Calculated properties

According to rev-vdW-DF2, alpha-SnSe [Pnma] (remark: doubtful: differences from other cells or methods may come from unequal k-meshes, smearings or other settings) has a mh* (harmonic average over directions) of 0.263 mₑ. Measurements on it find a hole mass of 0.2 m_e (orthorhombic Pnma (layered, black-phosphorus-like), Shubnikov-de Haas oscillations). At the LDA level, Sc2BiAlO6 [R3] shows a volume of 11.5 Å3/atom. At the WC level, a (001) slab of C11b molybdenum disilicide (7.9 Å film) shows a DOS within ~0.2 eV of EF of 0.530 states/eV per atom. At the GGA-PBE level, the (001) surface of InI [Cmcm] (4.7 Å film) shows an ionization energy of 5.34 eV. At the PET-OMat-S (machine-learned potential) level, In₂GaAs₂Sb [No. 156] shows a volume of 30.0 Å3/atom. According to GGA-PBEsol, the (001) surface of B20 NiSi [P213] (11.2 Å film) has an average nearest-neighbour interatomic distance of 2.311 Å, a vertical distance between the film's topmost and bottommost nuclei of 9.864 Å and a shortest nearest-neighbor distance of 2.250 Å. At the PET-OMat-S (machine-learned potential) level, the (11-20) surface of KNaI2 [R-3m] (9.4 Å film) shows a surface energy per unit area of 0.15 J m⁻². At the AM05 level, a neutral P-on-In antisite defect in ZB indium phosphide (32-atom cell, In-rich) (remark: doubtful: it includes the strain energy of another functional's geometry) shows a formation enthalpy of 2.74 eV. According to PBE+D3, a Pb atom occupying an Al lattice site (site 1 of 3) in LiCu₃Al₄O₈ [No. 5] (1 in 8) has a total magnetization of the cell of 1 Bohr magnetons and a maximum local spin moment of 0.324 Bohr magnetons. At the PBE+rVV10L level, a (001) slab of technetium [No. 225] (15.5 Å film) shows a vacuum work function of 4.64 eV. Experimentally, Tc (P63/mmc) has a work function of 4.88 eV (polycrystal). According to PET-OMat-S (machine-learned potential), RbKRe4As4 [C2/m] (remark: doubtful: it relaxed to a cell whose proportions differ from the given one's by over 8%) has a volume of 22.8 Å3/atom. According to SevenNet-l3i5 (machine-learned potential), W2GeSi3 [Amm2] has a GH of 95.93 GPa and an aggregate Young's modulus Y (VRH) of 251.7 GPa.